## In₃SeF₇ in P3m1, trigonal, sheet, 1 layer
rVV10 results
calculated electronic band gap: 2.70 eV

## ScGa2InO6 in C2/c
HSE06 results
calculated electronic band gap: 4.13 eV

## ZnAgCuSr₂ in Cm, monoclinic
HISS results
calculated electronic band gap: 0.00 eV

## AuCaAs in P6̄m2, hexagonal, (112̄0) slab, 15.2 Å film
HSE12s results
calculated electronic band gap: 0.00 eV

## Ba3Lu4O9 in R32
r²SCAN results
calculated electronic band gap: 3.62 eV
expt.: Ba3Lu4O9 (R3): band gap 5.64 eV (powder, diffuse reflectance)

## Ca5Ag in P4/mmm, (110) surface, 8.0 Å film
LDA results
calculated electronic band gap: 0.00 eV

## CuAgCs₂Br₃Cl₃ in Fmm2, orthorhombic
PBEsol results
calculated electronic band gap: 0.00 eV

## GaAlIn₈P₆Sb₄ in C2, monoclinic
evGW@r2SCAN results
calculated electronic band gap: 0.67 eV

## PdRu₅Zr₆ in Immm, orthorhombic, (001) slab, 6.9 Å film
HISS results
calculated electronic band gap: 0.00 eV

## Mg3Au2In2Ge2 in Cm
r²SCAN results
calculated electronic band gap: 0.00 eV

## MnRuSe2 in P-4m2, sheet, 3 layers
r2SCAN+D3(BJ) results
remark: doubtful
calculated electronic band gap: 0.00 eV

## SrAl, (10-10) film, about 12 Å thick, with Ga for the outermost Al
HSE06 results
calculated electronic band gap: 0.00 eV

## InAg₂Zr in P4mm, tetragonal, (110) slab, 9.0 Å film
HSE06 results
calculated electronic band gap: 0.00 eV

## NiTbMg in Cmcm, orthorhombic, (001) slab, 9.8 Å film
PBEsol results
calculated electronic band gap: 0.00 eV

## ZrHf₂S₄Se₂ in C2, monoclinic, sheet, 3 layers
rVV10 results
calculated electronic band gap: 0.89 eV

## V5GaAl2 in I4/mmm
HISS results
calculated electronic band gap: 0.00 eV

## TiSn2S2Te3Se in Cm
r2SCAN+D3(BJ) results
calculated electronic band gap: 0.00 eV

## Zn6Cd2SeTe7 in Pmm2
HSE06 results
calculated electronic band gap: 1.54 eV

## In₅Ge, (010) film, about 8 Å thick, with Ga for the outermost In
PBEsol results
calculated electronic band gap: 0.00 eV

## AgZnPO4 in I-4, (100) surface, 12.8 Å film
HSEsol results
calculated electronic band gap: 3.71 eV

## AuPtRhTi in I4̄m2, tetragonal, (100) slab, 7.9 Å film
r2SCAN+SOC results
calculated electronic band gap: 0.00 eV

## ZrSSe in P2/m, monoclinic, sheet, 4 layers
HISS results
calculated electronic band gap: 1.53 eV
expt.: bulk ZrSSe (alloy, P-3m1): band gap 1.32 eV (optical absorption)

## Cu₂RhFe in I4̄m2, tetragonal, (100) slab, 7.3 Å film
HSE06 results
calculated electronic band gap: 0.00 eV

## AuLaSi in Cmcm, orthorhombic
HISS results
calculated electronic band gap: 0.00 eV

## LaScO3 in P-6m2
B1WC results
calculated electronic band gap: 2.84 eV
expt.: LaScO3 (Pnma): band gap 6.0 eV (onset of optical conductivity)

## CdMg₂N₂ in I4/mmm, tetragonal
HSE06 results
remark: doubtful
calculated electronic band gap: 0.55 eV

## V₃TaTi₄N₄ in I4mm, tetragonal
r²SCAN results
calculated electronic band gap: 0.00 eV

## Pt₂TaMg in P4/mmm, tetragonal, (110) slab, 10.1 Å film
HSE06 results
calculated electronic band gap: 0.00 eV

## HgCaSrAs₂ in Cmc2₁, orthorhombic
r2SCAN+SOC results
calculated electronic band gap: 0.48 eV

## ScMgS₂ in R3̄m, rhombohedral
r²SCAN results
calculated electronic band gap: 0.00 eV

## TiUCsTe₅ in Pmma, orthorhombic
PBEsol+SOC results
calculated electronic band gap: 0.00 eV

## Y2ZrP3 in I4/mmm, (100) surface, 5.8 Å film
HSEsol+SOC results
calculated electronic band gap: 0.00 eV